DFT results

Within PBEsol, calcite-type NaNO3 (under biaxial strain of +2.4% in the (0001) plane) is found to have a computed Eg of 3.04 eV.
Within HSE06@PBE, pyrite-type CdO2 is found to have a computed Eg of 3.05 eV.
Pb2CdSn3Te6 [P4/mmm] was studied in HSE06, where its computed Eg equals 0.00 eV.
Mn3Se2 [P4mm, no. 99] (under +6.75% shear between [100] and [001]) was studied in WC, where its computed Eg equals 0.00 eV.
YPtSb [F-43m, no. 216] was studied in LDA, where its computed Eg equals 0.24 eV. Experimentally, it has a band gap of 0.16 eV (high-temperature resistivity).
Within HSEsol, ZnSnN2 [P-4m2] is found to have a computed Eg of 0.90 eV.
Within RPBE, SrCdF4 [R-3m] (at 8 GPa) is found to have a computed Eg of 4.75 eV.
Rb4HCl3 [P4/mmm] (-1.5% biaxial strain in the (100) plane, other dimensions held) was studied in r2SCAN, where its computed Eg equals 3.88 eV.